DFT results

crystal; space group; system; theory; remark; highest-frequency Γ mode without LO–TO splitting [cm^-1]; measured
wurtzite gallium phosphide; -; -; PBEsol; without LO-TO splitting; 366; GaP (F-43m): highest zone-centre phonon 366 cm⁻¹ (300 K, infrared reflectivity)
CdAs2; I4122; -1.6% biaxial strain in the (001) plane; PBEsol; without LO-TO splitting; 255; -
hcp Ag; P63/mmc; at 3 GPa; PBEsol; without LO-TO splitting; 184; -
tetragonal YInN2; P-4m2; -; LDA; without LO-TO splitting; 576; -
NiAs-type SnCu; P63/mmc; -; vdW-DF-cx; without LO-TO splitting; 231; -
D022 tantalum trialuminide; -; -; PET-OMAD-S (machine-learned potential); without LO-TO splitting; 339; -
cubic lithium sulfide; -; pressure: 3 GPa; PBEsol; without LO-TO splitting; 417; Li2S (Fm-3m) at ambient pressure: highest zone-centre phonon 373 cm⁻¹ (powder, Raman spectroscopy)
trigonal YScGaN3; P3m1; -; PBEsol; without LO-TO splitting; 612; -
Al2AsSb; P-4m2; -; PET-OMat-S (machine-learned potential); without LO-TO splitting; 349; -
antiperovskite Sc3AlC; Pm-3m; -; PBEsol; without LO-TO splitting; 461; -
ω-Zr; P6/mmm; -; SevenNet-l3i5 (machine-learned potential); without LO-TO splitting; 163; -
rock-salt calcium selenide; Fm-3m; -; LDA; without LO-TO splitting; 192; highest zone-centre phonon 168 cm⁻¹ (single crystal, infrared reflection)